First-principles data

formula	symmetry	system	method	remark	result	observed
Rb2OsO2F4	C2/m, No. 12	-	DFT-HSE06	-	length of lattice vector a 10.24 Å; unit cell dimension b 6.183 Å; c 4.911 Å	-
(001)-oriented FeNi2 surface	Cmcm, No. 63	8.7 Å film	r2SCAN+rVV10	doubtful: it includes the strain energy of another functional's geometry	surface formation energy 2.8 J/m^2	-
CdBeHg2Te4	I-42m, No. 121	-	vdW-DF2	-	θ_D from the mean sound velocity 150.2 K	-
AgCu2	-	(11-20) film, about 8 Å thick ({211} on the underlying cubic axes), with Pt for the outermost Ag	DFT-HSE06	doubtful	work function 4.6 eV	-
(010)-oriented LaNiO3 surface	C2/c, No. 15	8.2 Å film	DFT-r2SCAN	-	DOS within ~0.2 eV of E_F 0.186 states/eV per atom; spin polarisation of the electronic states near the Fermi level 56.74 %; largest atomic spin magnetic moment 1.040 μ_B	-
Nb3Pd2	I4/mmm	neutral O interstitial, 25-atom cell	HSEsol	-	DOS within ~0.4 eV of E_F 0.560 states/eV per atom	-
Y3Rh2AgIn3	P-62m, No. 189	Pb_In, 11.1% Pb	DFT-PBEsol	-	DOS within ~0.4 eV of E_F 0.602 states/eV per atom	-
CdMg4ZnO6	Cm	neutral Mg vacancy (site 1 of 4), 36-atom cell, from the pure elements	DFT (LDA)	doubtful: it includes the strain energy of another functional's geometry	defect formation enthalpy ΔH_f 9.1 eV	-
Co2PtNi2Al5	P4mm, No. 99	neutral V_Al (next to 4 Co and 4 Ni), 40-atom cell, from the pure elements	mBEEF	doubtful: it includes the strain energy of another functional's geometry	defect formation enthalpy ΔH_f 3.3 eV	-
LN-type zinc metastannate	-	-	LC-ωPBE	-	calculated largest energy gap near the Fermi level 8.489 eV; calculated energy separation between the highest filled and lowest empty states 8.489 eV	band gap 3.4 eV
(110)-oriented Mo2RhNi surface	Pmmm, No. 47	4.4 Å film	PET-OMat-S (machine-learned potential)	-	surface formation energy 2.2 J/m^2	-
C14 Laves phase TiCr2	-	Pt_Cr (6-fold site), 1 in 24	DFT-HSE06	-	DOS within ~0.4 eV of E_F 0.452 states/eV per atom	-
HfZrS3Te	P-3m1	neutral S-on-Hf antisite, 36-atom cell	r2SCAN+D3(BJ)	-	mean outward relaxation of the nearest neighbours around the defect -0.034 Å; maximum host-atom displacement 0.226 Å	-
grattarolaite (Fe3PO7)	R3m	-	WC	not the ground state	largest atomic spin magnetic moment 3.984 μ_B	ordered moment 4.3 μB (rhombohedral, non-centrosymmetric, powder, for Fe)
Mg4IrRhSn2	P-6m2, No. 187	Co_Rh, 1 in 4	HSEsol	-	DOS within ~0.4 eV of E_F 0.335 states/eV per atom	-
BaCoSO	P2_1/m, No. 11	-	r2SCANh	-	calculated largest energy gap near the Fermi level 2.719 eV; calculated energy separation between the highest filled and lowest empty states 2.719 eV; largest atomic spin magnetic moment 2.414 μ_B	BaCoSO (Cmcm): band gap 1.3 eV (single crystal, 295 K, optical conductivity from reflectance), ordered moment 2.75 μB (for Co, at 3.5 K, by neutron diffraction, on a powder)